[B3LYP] alpha-Bi2Mo3O12 (remark: of the electrons alone, at long wavelengths): refractive index = 2.08, n_max − n_min = 0.142
[r2SCAN+D3] argyrodite-type Ag8SiS6 (Pna2_1): a-axis length = 14.971 angstrom, cell length b = 7.371 angstrom, unit-cell parameter c = 10.470 angstrom [expt.: a = 15.024, b = 7.428, c = 10.533 Å (diffraction, on the paper's own axes)]
[HSEsol] CdCl2-type NiCl2 (R-3m): mean atomic volume = 21 Å³/atom [expt.: volume = 20.31 Å³/atom (diffraction)]
[hybrid DFT (HSE06)] antifluorite K2Se (Fm-3m), using the r2SCAN-rVV10 relaxed structure: calculated min. direct gap = 3.20 eV